When a neutral vacancy on the copper sublattice (V_Cu) in IrRh3Cu3 (P63/m) (supercell of 28 atoms) is calculated with r²SCAN, the density of states within about 0.4 eV of the Fermi level is 1.025 states/eV per atom.
We ran r2SCAN+rVV10+SOC on NiAuTe4 (P2/m) and found that its density of states within about 0.4 eV of the Fermi level is 0.516 states/eV per atom.
We ran PBEsol on a neutral silver antisite on the zirconium site (Ag_Zr) in ScZrIrAg (F-43m) (32-atom simulation cell, with respect to the elemental phases) and found that its formation energy is 0.6 eV.
When gallium on the tungsten site (Ga_W) in strontium tungstate (SrWO4) (C2/c) (site fraction 1/4) is calculated with r²SCAN, the net spin moment of the cell is 3 μB and the largest spin moment on one atom is 0.706 μB.
When rock-salt HfN (Fm-3m) is calculated with LDA, the bulk modulus is 303 GPa. When HfN (Fm-3m) is measured, the bulk modulus is 260 GPa.
We ran PBEsol on neutral interstitial oxygen (O_i) in Mo5RuAgAl (Pmm2) (supercell of 32 atoms) and found that its density of states within about 0.4 eV of the Fermi level is 0.578 states/eV per atom.
When Fe7InC2 (Fm-3m) is calculated with HSE06, the computed band gap is 0.0 eV.
We ran PBEsol on the Ti2TaRh3 (110) surface (P4/mmm) (6.2 Å thick film) and found that its surface energy is 2.3 J/m2.